Calculated properties

lanthanum cadmium tin oxide (La₂CdSnO₆) [P2₁/c] / HSE / calculated electronic band gap 4.20 eV
NbSbO4 [Pnna] / HSE / calculated electronic band gap 3.56 eV [observed: NbSbO4 (Pna21): band gap = 3.1 eV (powder, diffuse reflectance)]